DFT results

In2SeS, freestanding sheet, uniaxially strained by +4.8% along a shortest lattice vector, transverse dimensions unchanged; PBE; avg. NN distance r_NN 2.603 angstrom; thickness t measured between outermost atomic centres 5.405 angstrom; shortest bond length from Se to its first coordination sphere 2.670 angstrom; maximum first-shell bond length around selenium 2.698 angstrom
RuCoNi (space group No. 107); SevenNet-l3i5 (machine-learned potential); ΔE_f 0.11 eV atom⁻¹
Sc12MnCoTe4 (space group P-62m), at 4 GPa; SevenNet-l3i5 (machine-learned potential); mean atomic volume 20.9 Å³/atom
Ga3RuC4 (space group No. 71); PBEsol (remark: without LO-TO splitting); maximum zone-center phonon frequency (no LO-TO splitting) 1320 cm-1
Ni4TiAl3 (space group Im-3m), on the lattice of Ni4Al3Sn; PBEsol; magnetic moment 0.00 Bohr magnetons per atom
VWMoS6, freestanding sheet; PET-OMat-S (machine-learned potential); ΔE_f -0.88 eV atom⁻¹
ScGaGeSiO7 (space group No. 1); PBEsol; mean atomic volume 11.3 Å³/atom
ruthenium tetroxide (RuO4) (space group No. 15), +1.5% (100) biaxial strain; r2SCAN (remark: doubtful); hole conductivity effective mass (directional harmonic mean) 4.277 m₀
Co3Ni2Si10 (space group No. 12); PET-OMat-S (machine-learned potential); mean atomic volume 12.9 Å³/atom
TiNbCo4Al2 (space group No. 25), -1% strain applied along the [001] axis; PBEsol; cell length a 3.666 angstrom; unit cell dimension b 3.854 angstrom; c-axis length 7.081 angstrom; mass density 7.144 g/cm^3; avg. NN distance r_NN 2.465 angstrom; shortest bond length from Ti to its first coordination sphere 2.379 angstrom
SrMgS2 (space group No. 123); LDA; ΔE_f -1.90 eV atom⁻¹
Ge2N2O (space group No. 44); SevenNet-l3i5 (machine-learned potential); ΔE_f -0.55 eV atom⁻¹
cubic strontium zirconate; PBE; mass density 5.187 g/cm^3; avg. NN distance r_NN 2.259 angstrom; cell length a 4.172 angstrom; ⟨d⟩ from the Zr site to its 6 NNs 2.086 angstrom; vs measured: density 5.48 g/cm³ (cubic perovskite, pycnometry), a = 4.154 Å (cubic perovskite, high-temperature phase, stable above 1360 K)
Rb2PdAgF6 (space group I4/mmm), -2% uniaxial strain along [001]; r2SCAN; mean atomic volume 16.3 Å³/atom
Ga2AlN3 (space group No. 156), +3% strain applied along the [11-20] axis; B3LYP; calculated bandgap 4.07 eV; vs measured: Ga2AlN3 (alloy, P63mc): band gap 4.09 eV (film, photoluminescence peak)
In5AlP6 (space group No. 115); MACE-MPA-0 (machine-learned potential) (remark: without LO-TO splitting); maximum zone-center phonon frequency (no LO-TO splitting) 386 cm-1
CoPtSi2 (space group P4/mmm); r2SCAN (remark: doubtful: it includes the strain energy of another functional's geometry); ΔE_f -0.16 eV atom⁻¹
Al3GaSe6 (space group No. 146); PBE0; calculated bandgap 1.90 eV
Sr2ZrRuO6 (space group P4/mbm), -1% uniaxial strain along [110]; LDA; calculated bandgap 0.00 eV
Pt2NiCu3 (space group P-3m1), +2% biaxial strain in the (0001) plane; LDA; magnetic moment 0.15 Bohr magnetons per atom
Na4AuFeO5 (space group No. 63); r2SCAN; magnetic moment 0.00 Bohr magnetons per atom
TiSi3O8 (space group No. 166); PBEsol; cell length a 5.381 angstrom; c-axis length 53.89 angstrom; mass density 1.918 g/cm^3; avg. NN distance r_NN 1.630 angstrom; shortest bond length from Si to its first coordination sphere 1.607 angstrom; maximum first-shell bond length around silicon 1.633 angstrom
hcp scandium (space group No. 194), +0.75% (10-10) biaxial strain; TPSS; average DOS within approximately ±0.2 eV of the Fermi level 2.047 states/eV per atom; mean Fermi speed 2.242 10⁵ m/s
Ni2MnGa (space group Fm-3m); PBE; mean atomic volume 12.2 Å³/atom
Bi2O2BrI (space group No. 99); MACE-MPA-0+D3(BJ) (machine-learned potential); C44 20.22 GPa; ν_VRH 0.187
vanadium disulfide (VS2), freestanding sheet, uniaxially strained in-plane by +3%, normal to a shortest lattice vector, remaining dimensions unchanged; r2SCAN; workfunction 5.67 eV
MoSSe (space group P-6m2), at 1 GPa; PET-OMAD-S+D3(BJ) (machine-learned potential); lowest optical phonon frequency at Γ (imaginary shown as negative) 39.54 cm-1
Sn2CGe (space group No. 156); PET-OMat-S (machine-learned potential); lowest optical phonon frequency at Γ (imaginary shown as negative) 54.44 cm-1
NaLaZr2O6 (space group No. 38); r2SCAN; ΔE_f -3.43 eV atom⁻¹
tetragonal perovskite lead titanate; HSEsol; calculated bandgap 2.84 eV
SnSiO4 (space group P21); PBE; ⟨d⟩ from the Sn site to its 4 NNs 1.975 angstrom
rubidium graphite (RbC8) (space group No. 191); r2SCAN; average DOS within approximately ±0.2 eV of the Fermi level 0.224 states/eV per atom